Simulation summary

Formula & Space group & Case & Method & Remark & Result & lab value \\
\hline
Nb$_{2}$CS$_{2}$ & R$\bar{3}$m & - & PBE+D3(BJ) & - & V/N 15 Å3/atom & volume 15.76 Å³/atom (diffraction) \\
NbRu2Ir & P4/mmm & neutral Ru-on-Ir antisite, 32-atom cell, from the pure elements & PBEsol & - & formation energy 0.8 eV & - \\
hafnium monosilicide (HfSi) & - & (100) surface slab, ~10 Å thick, outermost Hf replaced by Zr & r²SCAN & - & WF 2.5 eV & - \\
In$_{2}$PSb & P3m1 & neutral In on the Sb site (InSb) (site 2 of 2), 32-atom supercell, elemental reference states & rSCAN & doubtful: it includes the strain energy of another functional's geometry & formation energy 1.1 eV & - \\
theta-Al2O3 & C2/m & (100) surface, 5.8 Å film & PBE & - & E$_{vac}$ − E$_{VBM}$ 7.0 eV & - \\
Zn$_{2}$SeTe & P3m1 & Te-site I (ITe), 1 of 9 replaced & r²SCAN & - & calculated width of the largest electronic gap close to E$_{F}$ 1.103 eV; calculated energy of the lowest unoccupied state relative to the highest occupied state 0.000 eV & undoped ZnSe0.5Te0.5 (alloy, F-43m): band gap 2.12 eV \\
HfZr$_{3}$O$_{8}$ & Pmm2 & - & HSE06@PBE & - & calculated width of the largest electronic gap close to E$_{F}$ 6.151 eV; calculated energy of the lowest unoccupied state relative to the highest occupied state 6.151 eV & - \\
Pb$_{2}$SnTiO$_{6}$ & P4mm & neutral Sn on the Ti site (SnTi), 40-atom supercell, elemental reference states & LDA & doubtful: it includes the strain energy of another functional's geometry & formation energy 5.3 eV & - \\
Si2CGe & Cm & (010) surface, 3.4 Å film & LDA & doubtful: it includes the strain energy of another functional's geometry & specific surface energy 1.0 J/m2 & - \\
monoclinic ordered CdS$_{0.25}$Se$_{0.25}$Te$_{0.5}$ & Pm & neutral tellurium antisite on the sulfur site, 32-atom supercell, referenced to the pure elements & WC & doubtful: it includes the strain energy of another functional's geometry & formation energy 0.6 eV & - \\
3C-SiC & F-43m & (110) surface, 12.3 Å film, hydrogen-capped & PBEsol+D3 & - & calculated band gap 1.7 eV & bulk SiC (β, sphalerite, F-43m): band gap 2.3 eV (298 K) \\
Na$_{2}$Se$_{2}$S & Cmc2$_{1}$ & - & r2SCAN+rVV10 & - & heat of formation -0.8 eV per atom & - \\
L12 Cu$_{3}$Ag & - & neutral Cu-site vacancy (VCu), 32-atom supercell & r²SCAN & - & mean radial shift ⟨Δr⟩ of the defect's first neighbours (negative if inward) -0.013 Å; maximum displacement of a host atom from its unrelaxed position 0.124 Å & - \\
(001) diamond-cubic germanium surface & - & 13.0 Å slab, dangling bonds saturated with H & PBE & - & surface energy γ relative to the bulk crystal and gas-phase H$_{2}$ 0.625 J/m2 & - \\
(010) SnGe$_{2}$STe$_{2}$ surface & Cm & 4.2 Å thick & PBE & - & average nearest-neighbor distance 2.660 Å; z$_{max}$ − z$_{min}$ of the slab's atomic positions 2.226 Å; smallest interatomic separation 2.448 Å & - \\
ScSbSe$_{2}$Te & - & 2D slab & HSE06 & - & calculated band gap 1.9 eV & - \\
(100) In$_{2}$AlP$_{3}$ surface & Imm2 & 8.1 Å thick & PBE+D3(BJ) & doubtful: it includes the strain energy of another functional's geometry & specific surface energy 0.9 J/m2 & - \\
(001) MnP-type nickel monosilicide surface & Pnma & 8.4 Å thick & PBE & - & average nearest-neighbor distance 2.277 Å; z$_{max}$ − z$_{min}$ of the slab's atomic positions 6.944 Å; smallest interatomic separation 2.243 Å & - \\
(11$\bar{2}$0) SnSiC$_{2}$ surface & R3m & 5.0 Å thick & HSE06@PBE & - & E$_{vac}$ − E$_{VBM}$ 5.2 eV & - \\
hafnium titanate (HfTiO$_{4}$) & I$\bar{4}$m2 & - & PBE & - & calculated width of the largest electronic gap close to E$_{F}$ 2.220 eV; calculated energy of the lowest unoccupied state relative to the highest occupied state 2.220 eV & HfTiO4 (orthorhombic, Pbcn): optical gap 3.42 eV (nanostructure, nanocrystalline sputtered film, allowed indirect transition, optical transmission) \\
AgBiTeCl2 & Cmcm & - & PBE & - & calculated band gap 1.8 eV & - \\
K$_{2}$TaNbO$_{6}$ & Pm & - & HSEsol & - & calculated width of the largest electronic gap close to E$_{F}$ 3.123 eV; calculated energy of the lowest unoccupied state relative to the highest occupied state 3.123 eV & KTa0.5Nb0.5O3 (alloy): band gap 3.6 eV \\
NbWMo & P3m1 & Ag substituting for Mo, 11.1% Ag & PBEsol & - & density of electronic states g(E) within roughly 0.4 eV on either side of the Fermi level 0.632 states/eV per atom & - \\
(11$\bar{2}$0) Ga$_{4}$AlP$_{5}$ surface & R3m & 5.8 Å thick & LDA & doubtful: it includes the strain energy of another functional's geometry & specific surface energy 1.1 J/m2 & - \\